Computed values

cytosine monohydrate (C4H7N3O2) | r2SCAN+rVV10 | E_f: -0.3 eV/atom
Cu2TlAlSe4 (space group Aem2) | MACE-MPA-0 (machine-learned potential) | volume: 24 Å^3/atom
NbNi3 (space group Pmmn, no. 59) | r2SCAN | volume: 12 Å^3/atom [measured: volume = 12.32 Å³/atom (diffraction)]
C8H28F6N2O4V2 (space group P-1), at 0.5 GPa | rVV10 | volume: 8 Å^3/atom